Simulation summary

[GGA-PBEsol] L12 Pt3In: volume = 15.9 Å³ per atom; vs experiment: volume 15.86 Å³/atom (diffraction)